Compound & Symmetry & System & Functional & Remark & Result & experimental value \\
\hline
dhcp Pd & P63/mmc & - & PBEsol & doubtful & mean density of states in a window of roughly ±0.2 eV centred on E$_{F}$ 2.148 states/eV per atom; bare c-axis plasma frequency ω$_{p}$,c 4.408 eV & Pd (Fm-3m): plasma energy = 5.67 eV (from infrared Drude fit, optical) \\
Si$_{2}$Se$_{3}$ & R-3m & cell parameters taken from Ge$_{2}$Se$_{3}$ & HSE06 & - & mean density of states in a window of roughly ±0.2 eV centred on E$_{F}$ 0.273 states/eV per atom & - \\
BaSrRhNiO6 & F-43m & - & PBEsol & - & mean density of states in a window of roughly ±0.2 eV centred on E$_{F}$ 0.579 states/eV per atom; spin polarization near the Fermi level -44.28 %; VRH shear modulus G 64.07 GPa; VRH Young's modulus 167.0 GPa; elastic stiffness coefficient c$_{11}$ 197.2 GPa; elastic stiffness coefficient c$_{12}$ 113.9 GPa & - \\
Ta$_{2}$NbIr & Fm-3m & - & WC & - & mean density of states in a window of roughly ±0.2 eV centred on E$_{F}$ 0.443 states/eV per atom; average Fermi velocity 3.574 10⁵ m/s & - \\
L12 TaIr$_{3}$ & Pm-3m & under 6 GPa pressure & HISS & - & mean density of states in a window of roughly ±0.2 eV centred on E$_{F}$ 0.186 states/eV per atom; average Fermi velocity 8.944 10⁵ m/s & - \\
TiRuCu$_{2}$ & P4/mmm & - & LDA (VWN) & - & mean density of states in a window of roughly ±0.2 eV centred on E$_{F}$ 0.267 states/eV per atom; average Fermi velocity 3.045 10⁵ m/s & - \\
W$_{3}$Ta & P4/mmm & - & PBEsol & - & mean density of states in a window of roughly ±0.2 eV centred on E$_{F}$ 0.364 states/eV per atom; average Fermi velocity 7.860 10⁵ m/s; VRH shear modulus G 132.5 GPa; VRH Young's modulus 346.1 GPa; elastic stiffness coefficient c$_{11}$ 468.2 GPa; elastic stiffness coefficient c$_{12}$ 225.6 GPa & - \\
Sr$_{2}$SiAl$_{7}$ & P-4m2 & - & r2SCAN & - & mean density of states in a window of roughly ±0.2 eV centred on E$_{F}$ 0.271 states/eV per atom & - \\
In$_{2}$S$_{2}$Te & Immm & cell parameters taken from Lu$_{2}$S$_{2}$Te & PBEsol & - & mean density of states in a window of roughly ±0.2 eV centred on E$_{F}$ 0.231 states/eV per atom & - \\
NbPdGe & I4/mmm & - & vdW-DF-cx & - & mean density of states in a window of roughly ±0.2 eV centred on E$_{F}$ 0.533 states/eV per atom & - \\
MoNi2 & P6/mmm & - & LDA & - & mean density of states in a window of roughly ±0.2 eV centred on E$_{F}$ 0.832 states/eV per atom; average Fermi velocity 4.170 10⁵ m/s & - \\
Ag$_{2}$CuGeTe$_{4}$ & I-42m & - & LDA & - & mean density of states in a window of roughly ±0.2 eV centred on E$_{F}$ 0.452 states/eV per atom & - \\
TaPd2Al & P4/mmm & - & MS2 & - & mean density of states in a window of roughly ±0.2 eV centred on E$_{F}$ 0.628 states/eV per atom; average Fermi velocity 5.187 10⁵ m/s & - \\
LaInGe & C2/m & - & HSE03 & - & mean density of states in a window of roughly ±0.2 eV centred on E$_{F}$ 0.293 states/eV per atom & - \\
rock-salt HfN & Fm-3m & +1.6% uniaxial strain parallel to [111] & PBEsol & - & mean density of states in a window of roughly ±0.2 eV centred on E$_{F}$ 0.302 states/eV per atom; average Fermi velocity 10.81 10⁵ m/s; isotropically averaged Drude plasma energy 9.170 eV; ħω_p,ab 9.157 eV; bare c-axis plasma frequency ω$_{p}$,c 9.197 eV; direction-averaged resistivity scaling figure of merit (ρ$_{0λ}$) 6.635 10⁻¹⁶ Ω m² & HfN (Fm-3m): plasma energy = 7.3 eV (film, 295 K, Drude-Lorentz fit to published optical spectra), plasma energy = 8.01 eV (film, 295 K, Drude-Lorentz fit to published optical spectra) \\
InSnSb & P3m1 & -1.5% uniaxial strain parallel to [0001] & WC & - & mean density of states in a window of roughly ±0.2 eV centred on E$_{F}$ 0.404 states/eV per atom & - \\
Ni$_{2}$Ge & P-62m & - & LAK & - & mean density of states in a window of roughly ±0.2 eV centred on E$_{F}$ 0.309 states/eV per atom & - \\
Sc$_{2}$CrAuC & P4/mmm & under 4 GPa pressure & r²SCAN+SOC & - & mean density of states in a window of roughly ±0.2 eV centred on E$_{F}$ 0.413 states/eV per atom; magnitude of the largest atomic orbital magnetic moment 0.034 μ_B & - \\
TiAu$_{5}$ & Cmmm & - & LDA & - & mean density of states in a window of roughly ±0.2 eV centred on E$_{F}$ 0.855 states/eV per atom; spin polarization near the Fermi level 14.71 %; maximum site-projected spin moment 0.250 μ_B & - \\
Ta2PtAg3 & R-3m & - & r²SCAN+SOC & - & mean density of states in a window of roughly ±0.2 eV centred on E$_{F}$ 1.135 states/eV per atom & - \\
Au$_{3}$Cu & I4/mmm & +1.2% biaxial strain parallel to (100) & r²SCAN+D4 & - & mean density of states in a window of roughly ±0.2 eV centred on E$_{F}$ 0.258 states/eV per atom; average Fermi velocity 11.94 10⁵ m/s; strain energy E$_{s}$ 0.434 meV per atom; half-trace of the in-plane stress tensor (compression negative) 0.294 GPa & - \\
PtAu3 & Pmmm & - & LDA & - & mean density of states in a window of roughly ±0.2 eV centred on E$_{F}$ 0.385 states/eV per atom; average Fermi velocity 7.497 10⁵ m/s & - \\
tetragonal Ni$_{2}$RuFeY$_{4}$ & I4/mmm, No. 139 & -0.75% biaxial strain in the (110) plane & r²SCAN+rVV10 & - & mean density of states in a window of roughly ±0.2 eV centred on E$_{F}$ 0.386 states/eV per atom; strain energy E$_{s}$ 1.375 meV per atom; half-trace of the in-plane stress tensor (compression negative) -1.580 GPa & - \\
CoAsS & Pmn2$_{1}$ & - & optB88-vdW & - & mean density of states in a window of roughly ±0.2 eV centred on E$_{F}$ 0.100 states/eV per atom & - \\
TaPd$_{2}$ & Immm & -1.5% uniaxial strain parallel to [001] & OFR2 & - & mean density of states in a window of roughly ±0.2 eV centred on E$_{F}$ 0.586 states/eV per atom; average Fermi velocity 5.309 10⁵ m/s; strain energy E$_{s}$ 2.908 meV per atom; uniaxial stress σ (positive in tension) -4.092 GPa & - \\
Co4Al3Ge & P4/mmm & - & HSE06 & - & mean density of states in a window of roughly ±0.2 eV centred on E$_{F}$ 0.261 states/eV per atom; spin polarization near the Fermi level 9.28 %; maximum site-projected spin moment 0.976 μ_B & - \\
Mg$_{4}$LaY & F-43m & -4.5% biaxial (110) strain at constant perpendicular cell length & r2SCAN & - & mean density of states in a window of roughly ±0.2 eV centred on E$_{F}$ 0.844 states/eV per atom; strain energy E$_{s}$ 36.25 meV per atom; half-trace of the in-plane stress tensor (compression negative) -5.236 GPa & - \\
Ni$_{4}$GeSi & P4/mmm & - & HSE06 & - & mean density of states in a window of roughly ±0.2 eV centred on E$_{F}$ 0.235 states/eV per atom & - \\
YCuNiGe$_{2}$ & I-4m2 & - & r2SCAN & - & mean density of states in a window of roughly ±0.2 eV centred on E$_{F}$ 0.375 states/eV per atom; isotropically averaged Drude plasma energy 5.456 eV; ħω_p,ab 4.804 eV; bare c-axis plasma frequency ω$_{p}$,c 6.569 eV; direction-averaged resistivity scaling figure of merit (ρ$_{0λ}$) 12.18 10⁻¹⁶ Ω m²; product of resistivity and electron mean free path in the ab plane 15.33 10⁻¹⁶ Ω m² & - \\
LaZrPt$_{2}$Ge$_{2}$ & P-3m1 & - & HSE06 & - & mean density of states in a window of roughly ±0.2 eV centred on E$_{F}$ 0.325 states/eV per atom; VRH shear modulus G 57.85 GPa; VRH Young's modulus 150.9 GPa; elastic stiffness coefficient c$_{11}$ 257.6 GPa; elastic stiffness coefficient c$_{12}$ 112.1 GPa; elastic stiffness coefficient c$_{13}$ 73.61 GPa & - \\
HfTa$_{2}$C$_{3}$ & Immm & - & WC & - & mean density of states in a window of roughly ±0.2 eV centred on E$_{F}$ 0.275 states/eV per atom & - \\
LaPt2Al & R-3m & - & vdW-DF2 & - & mean density of states in a window of roughly ±0.2 eV centred on E$_{F}$ 0.616 states/eV per atom; average Fermi velocity 4.964 10⁵ m/s & - \\